PBEsol gives KScZr2O6 [Amm2] a volume per atom of 13.9 Å3/atom.

r2SCAN+D3(BJ)-ATM predicts that GaO<sub>6</sub>Sc<sub>3</sub> [R3] has a volume per atom of 11.8 Å3/atom.

PBEsol predicts that BiFe<sub>2</sub>O<sub>6</sub>Ti [R3] has a volume per atom of 11.3 Å3/atom.

GFN1-xTB (tight binding) predicts that rhombohedral molybdenum(IV) sulfide (at 2 GPa) (remark: doubtful: it relaxed to a cell whose proportions differ from the given one's by over 8%) has a volume per atom of 17.2 Å3/atom. Measurements on MoS2 (R3m) at ambient pressure find a volume of 17.73 Å³/atom (diffraction).